crystal & space group & case & measured & method & bulk elastic modulus [GPa] \\
\hline
zircon-type LuPO4 & I41/amd & at 12 GPa & LuPO4 (I41/amd): bulk modulus = 184 GPa (powder, high-pressure X-ray diffraction) & PBEsol & 218 \\